DFT results

According to r²SCAN, Sc5Ga3 (P63/mcm, hexagonal) has a D_calc of 4.277 g/cc, a mean nearest-neighbour distance of 2.830 angstrom, an a-axis lattice constant of 8.087 angstrom, a c-axis length of 5.949 angstrom and an average Ga-site bond length (11 nearest neighbors) of 3.029 angstrom. Measurements on it find a = 8.067, c = 6.036 Å (Si3Mn5 type).

At the GGA-PBEsol level, InNiF6 (R-3) (spins alternating (10-10) planes) shows a D_calc of 4.791 g/cc and a mean nearest-neighbour distance of 1.883 angstrom.

According to r²SCAN, K2PbSnO4 (P-6m2) has a D_calc of 4.864 g/cc, a mean nearest-neighbour distance of 2.215 angstrom, an a-axis lattice constant of 4.049 angstrom, a c-axis length of 11.26 angstrom and an average K-site bond length (5 nearest neighbors) of 2.602 angstrom.

According to r2SCAN+D3(BJ), magnesium silicon nitride (MgSiN2) (P-6m2, hexagonal) has a D_calc of 2.615 g/cc, a mean nearest-neighbour distance of 1.848 angstrom, an a-axis lattice constant of 3.201 angstrom, a c-axis length of 5.754 angstrom and an average Mg-site bond length (3 nearest neighbors) of 1.848 angstrom. Experimentally, MgSiN2 (Pna21) has a density of 3.12 g/cm³ (X-ray density, X-ray powder diffraction).

At the r²SCAN level, Pt5Mn (P4/mmm, tetragonal) (remark: not the ground state) shows a D_calc of 18.84 g/cc, a mean nearest-neighbour distance of 2.743 angstrom, an a-axis lattice constant of 2.781 angstrom, a c-axis length of 11.74 angstrom and an average Mn-site bond length (12 nearest neighbors) of 2.730 angstrom.

At the r²SCAN level, KCaTa2O6 (Fm-3m, cubic) shows a D_calc of 6.988 g/cc, a mean nearest-neighbour distance of 2.164 angstrom, an a-axis lattice constant of 7.992 angstrom and an average Ca-site bond length (12 nearest neighbors) of 2.826 angstrom.

At the r²SCAN level, cubic cesium lead fluoride shows a D_calc of 5.844 g/cc, a mean nearest-neighbour distance of 2.616 angstrom, an a-axis lattice constant of 4.832 angstrom and an average F-site bond length (2 nearest neighbors) of 2.416 angstrom. In the lab, it shows a density of 6 g/cm³ and a = 4.803 Å (298 K, neutron powder diffraction).

According to GGA-PBEsol, RhRu7 (Fm-3m, cubic) has a D_calc of 12.59 g/cc, a mean nearest-neighbour distance of 2.664 angstrom, an a-axis lattice constant of 7.534 angstrom and an average Ru-site bond length (12 nearest neighbors) of 2.664 angstrom.

At the GGA-PBEsol level, TiV4Nb (F-43m, cubic) shows a D_calc of 6.574 g/cc, a mean nearest-neighbour distance of 2.627 angstrom, an a-axis lattice constant of 7.035 angstrom and an average Nb-site bond length (16 nearest neighbors) of 2.949 angstrom.

According to GGA-PBEsol, NiCoPd3Al (P-6m2) has a D_calc of 9.711 g/cc, a mean nearest-neighbour distance of 2.476 angstrom, an a-axis lattice constant of 4.189 angstrom, a c-axis length of 5.218 angstrom and an average Co-site bond length (11 nearest neighbors) of 2.636 angstrom.

According to r2SCAN+rVV10, PbS2O8 (C2/m, monoclinic) has a D_calc of 4.627 g/cc, a mean nearest-neighbour distance of 1.539 angstrom, an a-axis lattice constant of 9.972 angstrom, a c-axis length of 4.871 angstrom, a lattice parameter β (conventional cell) of 104.3 deg and an average Pb-site bond length (6 nearest neighbors) of 2.212 angstrom.

According to GGA-PBEsol, ordered CdS0.25Te0.75 (R3m, rhombohedral) has a D_calc of 5.656 g/cc, a mean nearest-neighbour distance of 2.702 angstrom, an a-axis lattice constant of 4.476 angstrom, a c-axis length of 43.88 angstrom and an average Cd-site bond length (4 nearest neighbors) of 2.746 angstrom.

At the r2SCAN+D3(BJ) level, ordered Sc2Se1.5Te1.5 (R-3m, rhombohedral) shows a D_calc of 4.945 g/cc, a mean nearest-neighbour distance of 2.761 angstrom, an a-axis lattice constant of 3.984 angstrom, a c-axis length of 58.61 angstrom and an average Sc-site bond length (6 nearest neighbors) of 2.831 angstrom.

According to GGA-PBEsol, Mn2Pd3Ni5 (P4/mmm, tetragonal) has a D_calc of 9.833 g/cc, a mean nearest-neighbour distance of 2.508 angstrom, an a-axis lattice constant of 2.689 angstrom, a c-axis length of 16.87 angstrom and an average Pd-site bond length (12 nearest neighbors) of 2.630 angstrom.

According to GGA-PBEsol, ε-cobalt (P4132, cubic) (-3.6% biaxial strain parallel to (001)) has a D_calc of 9.546 g/cc, a mean nearest-neighbour distance of 2.284 angstrom, a shortest Co–X distance (X in the first shell) of 2.216 angstrom, a longest Co bond length in the first coordination shell of 2.637 angstrom and a relative change in the (001) interplanar spacing of 4.068 %. When unstrained Co (hexagonal, P63/mmc) is measured, the density is 8.89 g/cm³ (293 K).

At the GGA-PBEsol level, MnPt2Ni5 (Cmmm) shows a D_calc of 12.88 g/cc, a mean nearest-neighbour distance of 2.546 angstrom, an a-axis lattice constant of 5.130 angstrom, a cell length b of 7.245 angstrom, a c-axis length of 5.125 angstrom and an average Pt-site bond length (12 nearest neighbors) of 2.563 angstrom.